Calculated properties

titanium mononitride by DFT (LDA) => volume 9 Å³ per atom; vs measured: volume = 9.49 Å³/atom (diffraction)
Zr2TaNbN4 (Pmm2, No. 25), Nb-site Ti (Ti(Nb)), 1 in 4 by DFT-PBEsol => density of electronic states g(E) within roughly 0.4 eV on either side of the Fermi level 0.355 states/eV per atom
CdNi3O4 (Pm-3m, No. 221), neutral vacancy on the Cd sublattice (V(Cd)), 32-atom cell by DFT-PBEsol => density of electronic states g(E) within roughly 0.4 eV on either side of the Fermi level 0.941 states/eV per atom, spin polarisation near the Fermi level -35.96 %, total spin moment per cell 19.68 μB, maximum spin magnetic moment on a single atom 1.299 μB
YSc2N3 (P-3m1, No. 164), neutral vacancy on the Sc sublattice (V(Sc)) (site 2 of 3), 36-atom cell by optB86b-vdW (remark: doubtful: the moment doesn't fit the electron count, so bands are partly filled on this k-mesh) => total spin moment per cell 1.952 μB, maximum spin magnetic moment on a single atom 0.194 μB
TiCo2Be (Fm-3m, No. 225) by DFT-PBE => a 5.582 Å
Cu2AlGaSe4 (I-4, No. 82) by DFT-PBE => volume 22 Å³ per atom
NbWO4, (100) film, about 10 Å thick ({110} on the underlying tetragonal axes), with S for the outermost O by PBEsol+D3(BJ)-ATM+SOC => density of electronic states g(E) within roughly 0.2 eV on either side of the Fermi level 0.540 states/eV per atom
ferroelectric sodium nitrite (0 1 0), 5.5 Å film by DFT-r2SCAN (remark: doubtful: it includes the strain energy of another functional's geometry) => surface energy σ 0.4 J/m²